Q: What does rVV10 give for AlB2-type ScB2 (uniaxial strain ∥ [0001]: +3%)?
A: The V/N is 10.3 A^3/atom.
As measured, unstrained ScB2 (P6/mmm) has a volume of 10.08 Å³/atom (diffraction).

Task: estimate the M06-SX result for SiGe (space group Fmmm) (at a pressure of 1 GPa).
Answer: V/N 21.9 A^3/atom

Q: What does DFT-HSE06 give for SrRhFeB2 (space group I-4m2) (remark: doubtful: a missing or small moment may come from starting with too little spin, or none)?
A: The V/N is 15.3 A^3/atom.

Q: What does TM give for hcp Ti (-1.2% isotropic strain within the (10-10) plane)?
A: The V/N is 16.9 A^3/atom.
As measured, unstrained Ti (P63/mmc) has a volume of 17.66 Å³/atom (diffraction).

Task: estimate the vdW-DF2 result for theta-TaN (space group P-6m2).
Answer: V/N 11.6 A^3/atom
As measured, it has a volume of 10.78 Å³/atom (diffraction).

Q: What does DFT-PBEsol give for MgZn2SeTe2 (space group Imm2)?
A: The V/N is 27.5 A^3/atom.

Q: What does optB86b-vdW give for the beryllium zinc selenide BeZn2Se3 (space group P3m1)?
A: The V/N is 21.1 A^3/atom.

Task: estimate the DFT-PBEsol result for the strontium zinc fluoride SrZn2F6 (space group C2/m).
Answer: V/N 14.6 A^3/atom

Q: What does PET-OMat-S (machine-learned potential) give for ScNi2In intermetallic (space group Fm-3m)?
A: The V/N is 15.4 A^3/atom.

Task: estimate the DFT-HSE06 result for the lead zirconium hafnium oxide Pb3Zr2HfO9 (space group P3m1).
Answer: V/N 14.6 A^3/atom

Task: estimate the PET-OMat-S (machine-learned potential) result for MgCdHg4Te6 (space group P3m1).
Answer: V/N 36.5 A^3/atom

Q: What does r2SCAN-L give for TiRh2Pd intermetallic (space group P4/mmm)?
A: The V/N is 14.4 A^3/atom.

Q: What does DFT-r2SCAN give for LaPt4Zn2 intermetallic (space group I4/mmm)?
A: The V/N is 17.4 A^3/atom.

Q: What does DFT-r2SCAN give for the magnesium cadmium oxide Mg4CdO5 (space group C2/m)?
A: The V/N is 10.1 A^3/atom.

Q: What does DFT-PBEsol give for the barium palladium telluride BaPdTe (space group F-43m)?
A: The V/N is 29.1 A^3/atom.

Q: What does PET-OMat-S+D3(BJ) (machine-learned potential) give for Li3As (space group Fm-3m)?
A: The V/N is 13.0 A^3/atom.
Experimentally, Li3As (P63/mmc) has a volume of 16.27 Å³/atom (diffraction).

Task: estimate the PET-OMAD-S (machine-learned potential) result for MoIr5Al4 intermetallic (space group P4/mmm).
Answer: V/N 13.6 A^3/atom

Q: What does DFT-r2SCAN give for Ti2WAl3 (space group Cmmm)?
A: The V/N is 15.6 A^3/atom.

Task: estimate the DFT-HSE06 result for the barium scandium ruthenium oxide Ba2ScRuO6 (space group Fm-3m) (remark: not the ground state).
Answer: V/N 13.3 A^3/atom

Q: What does DFT-PBEsol give for SrAsH (space group R3m)?
A: The V/N is 21.4 A^3/atom.

Task: estimate the vdW-DF-cx result for SrCu2Zn intermetallic (space group R-3m).
Answer: V/N 19.9 A^3/atom

Q: What does DFT (LDA) give for the mercury arsenide HgAs2 (space group P-3m1)?
A: The V/N is 21.5 A^3/atom.

Task: estimate the DFT-PBEsol result for the potassium strontium tantalum oxide K2SrTa2O7 (space group I4/mmm) (at a pressure of 3 GPa).
Answer: V/N 13.9 A^3/atom
Experiment gives K2SrTa2O7 (I4/mmm) at ambient pressure a volume of 14.42 Å³/atom (diffraction).

Task: estimate the r2SCAN+rVV10 result for ZrTiTa2Nb4Ge4 (space group I4mm).
Answer: V/N 17.3 A^3/atom

Q: What does r2SCAN+rVV10 give for HfSnSSe3 (space group P3m1) (at 1.5 GPa)?
A: The V/N is 24.0 A^3/atom.

Task: estimate the DFT-HSE06 result for KCO3 (space group R-3c).
Answer: V/N 18.2 A^3/atom
In the lab, KCO3 (P21/c) shows a volume of 14.96 Å³/atom (diffraction).

Task: estimate the DFT-r2SCAN result for the cobalt nickel boride CoNiB2 (space group Amm2) (at a pressure of 12 GPa).
Answer: V/N 7.5 A^3/atom

Q: What does TPSS give for the potassium niobium ruthenium oxide K2NbRuO6 (space group Fm-3m)?
A: The V/N is 12.4 A^3/atom.

Task: estimate the DFT-HSE06 result for ScRuNiIn intermetallic (space group F-43m).
Answer: V/N 15.7 A^3/atom

Q: What does DFT-PBEsol give for the niobium vanadium oxide NbVO5 (space group P4/nmm) (at a pressure of 9 GPa)?
A: The V/N is 12.3 A^3/atom.

Task: estimate the DFT-HSE06 result for the barium aluminum gallium oxide Ba2Al3GaO8 (space group P1).
Answer: V/N 15.1 A^3/atom

Task: estimate the DFT-r2SCAN result for the indium gallium aluminum phosphide InGaAl3P5 (space group R3m).
Answer: V/N 21.5 A^3/atom